## Pd2Au8InSn (space group P-1), -0.75% biaxial strain in the (001) plane
PET-OMat-S (machine-learned potential) results
volume: 18.1 Å^3/atom

## Ti2SrBaO6 (space group R3m)
SevenNet-0 (machine-learned potential) results
volume: 12.9 Å^3/atom

## Zn6NPBi2 (space group Fm-3m)
PET-OMat-S (machine-learned potential) results
volume: 18.9 Å^3/atom

## NbAsP (space group P2/c)
DFT-PBEsol results
volume: 16.7 Å^3/atom

## Pd3AgSn2Sb6 (space group R-3)
DFT-r2SCAN results
volume: 23.9 Å^3/atom

## VSe (space group Cmcm), ε_[010] = +3%, uniaxial
MACE-MPA-0 (machine-learned potential) results
remark: doubtful: it relaxed to a cell whose proportions differ from the given one's by over 8%
volume: 18.0 Å^3/atom
expt.: unstrained VSe (P63/mmc): volume = 16.59 Å³/atom (diffraction)

## Sc2MgSe4 (space group P-42m)
DFT-r2SCAN results
volume: 29.3 Å^3/atom

## Pt3RuY2Si4 (space group P-4m2)
DFT-PBEsol results
volume: 16.6 Å^3/atom